First-principles data

crystal, space group, case, theory, remark, result, experiment
Sn5Ge3O8, Cm, -, rev-vdW-DF2, doubtful: the cell's symmetry or starting geometry may have kept it from a lower structure, theoretical band gap 1.35 eV, -
AuBS₂, No. 156, -, PBEsol, -, volume 15.7 Å³ per atom, -
HfSeTe, No. 164, lattice fixed to that of MoSeTe, PBE, -, density of states within about 0.2 eV of the Fermi level 0.762 states/eV per atom, -
Al₄TeSSe₂, -, sheet, MACE-MPA-0 (machine-learned potential), without LO-TO splitting, highest zone-center phonon 409 cm⁻¹, -
SnAu, No. 166, -, PBE+D3, -, density of states within about 0.2 eV of the Fermi level 0.415 states/eV per atom; mean Fermi velocity 13.39 10⁵ m/s; energy relative to the P63/mmc structure -19.65 meV/atom, -
ZrMgK₂O₄, No. 216, -, PBE, -, electron effective mass 0.50 electron masses, -
PtSnRb₄Br₁₂, No. 164, -, PBEsol, -, formation energy -1.24 eV per atom, -
Zn₅S₂Se₂Te, No. 160, "+2.4% equibiaxial strain in (101̄0), other strain components zero", revPBE, -, theoretical smallest direct gap 0.259 eV, -
MgHgZn2Te4, P-4m2, "-2.25% uniaxial strain along [100], other dimensions held", HSE06, -, theoretical smallest direct gap 1.453 eV, -
Ge₃Si₁₃, No. 8, -, PBE, -, volume 21.1 Å³ per atom, -
TaSn, P-3m1, -, PBE, doubtful, density of states within about 0.2 eV of the Fermi level 0.650 states/eV per atom, -
SnCdO₂, No. 129, -, LDA, -, hole mass (harmonic mean over directions) 0.872 m_e, -
CuPt-type GaInAs₂, -, -, PBE, -, lowest optical phonon at the zone centre (negative if imaginary) 48.89 cm⁻¹, -
alpha-pentatantalum trisilicide, -, "+1% equibiaxial strain in (110), other strain components zero", r²SCAN, -, mean distance to the nearest neighbour 2.572 Å; shortest distance from Ta to its first shell of neighbours 2.568 Å; longest distance from Ta to its first shell of neighbours 3.237 Å, -
Pb₂SiC, No. 25, -, PET-MAD-S 1.6 (machine-learned potential), -, lowest optical phonon at the zone centre (negative if imaginary) 39.18 cm⁻¹, -
ScGaAl2O6, R3, -, HSEsol, -, theoretical smallest direct gap 5.886 eV, -
Sc₃YLu₂O₉, No. 156, -, AM05, -, hole mass (harmonic mean over directions) 0.914 m_e, -
AlW₄C₃, No. 194, -, PBE, -, density 13.54 g/cm³; mean distance to the nearest neighbour 2.223 Å; lattice constant a 3.113 Å; lattice constant c 23.33 Å; mean distance from the W site to its first shell of neighbours 2.165 Å, -
KLaTiO4, P4/nmm, "+1.6% biaxial strain in the (001) plane, other dimensions held", r²SCAN, -, "energy relative to the unstrained cell 4.995 meV/atom; mean in-plane stress, positive in tension 3.728 GPa", -
AlIn₅P₅As, No. 156, +1.6% uniaxial strain parallel to [11̄00], PBEsol, -, electron effective mass 0.05 electron masses, -
OsK₂Cl₄Br₂, No. 44, -, PBE, -, density of states within about 0.2 eV of the Fermi level 0.546 states/eV per atom; spin polarisation near the Fermi level -99.59 %; largest spin moment on one atom 1.313 μB, -
molybdenum ditelluride (MoTe₂), -, "sheet, under an in-plane biaxial strain of +2.4%", HSE06@PBE, -, theoretical smallest direct gap 1.511 eV, -
α-aluminum oxide, No. 167, -, PBE, without LO-TO splitting, highest zone-center phonon 718 cm⁻¹, "highest zone-centre phonon = 751 cm⁻¹ (corundum, ceramic, Raman backscattering)"
AlSc₃C, No. 221, lattice fixed to that of Ti₃AlC, revPBE, doubtful, density of states within about 0.2 eV of the Fermi level 0.219 states/eV per atom, -